DFT (r2SCAN) predicts that SiSe2 in #122 has a volume of 26.4 Å³/atom. When SiSe2 (Ibam) is measured, the volume is 28.25 Å³/atom (diffraction).

SevenNet-l3i5 (machine-learned potential) gives ordered BaS0.25Se0.75 in #166 a volume of 36.5 Å³/atom.

DFT-LDA gives Cu2AgVTe4 in P-42m a volume of 25.1 Å³/atom.

rVV10 gives NbS2 in #166 (-1% biaxial strain in the (0001) plane) a volume of 20.1 Å³/atom.

r²SCAN+D3(BJ)+SOC gives NaLiRaSnSe4 in #82 a volume of 28.8 Å³/atom.

DFT (PBEsol) predicts that MgZr2Ge in #123 has a volume of 19.1 Å³/atom.

hybrid DFT (HSE06) predicts that CdN6 in #5 has a volume of 15.7 Å³/atom.

DFT (PBEsol) gives Cs2YbCl4 in I4/mmm (+0.75% biaxial strain in the (001) plane) a volume of 34.1 Å³/atom.

OFR2 gives ReB2-type RuB2 a volume of 8.9 Å³/atom. When RuB2 (Pmmn) is measured, the volume is 8.97 Å³/atom (diffraction).

DFT-LDA gives RuGe2 in I4/mcm a volume of 15.2 Å³/atom.

DFT-LDA gives ordered Si0.5Ge0.5 in #51 a volume of 20.9 Å³/atom.

DFT-LDA gives rock-salt HgO in Fm-3m a volume of 13.6 Å³/atom. Experiment gives HgO (Imm2) a volume of 16.13 Å³/atom (diffraction).

SCAN gives Mg2ZnP2 in #156 a volume of 18.2 Å³/atom.

GFN1-xTB (tight binding) predicts that In6NP5 in Pmm2 has a volume of 24.9 Å³/atom.

DFT (PBEsol) gives CaYSeS in #160 a volume of 22.4 Å³/atom.

DFT (r2SCAN) gives scheelite-type LuVO4 (+1% biaxial strain in the (110) plane) a volume of 11.4 Å³/atom. In experiments on unstrained LuVO4 (I41/amd), the volume is 12.80 Å³/atom (298 K, diffraction).

SG4 gives Nb3W2Mo2 in R-3m a volume of 16.2 Å³/atom.

DFT (r2SCAN) gives LiYTe2 in #156 a volume of 31.5 Å³/atom.

PET-OMat-S (machine-learned potential) gives Sc6RhP2 in #189 a volume of 19.3 Å³/atom.

DFT (PBEsol) predicts that ScNi4Cu in #216 has a volume of 12.1 Å³/atom.

hybrid DFT (HSE06) gives β-MoGe2 a volume of 14.8 Å³/atom. When MoGe2 (Pnma) is measured, the volume is 15.65 Å³/atom (diffraction).

DFT (PBEsol) predicts that CaSiSeO6 in #149 has a volume of 11.0 Å³/atom.

rVV10 predicts that Hf3Se2 in #139 has a volume of 22.0 Å³/atom.

HSE06+D3(BJ) gives downeyite (SeO2) (-2% biaxial strain in the (001) plane) a volume of 13.8 Å³/atom. Experimentally, unstrained SeO2 (P42/mbc) has a volume of 14.65 Å³/atom (173 K, diffraction).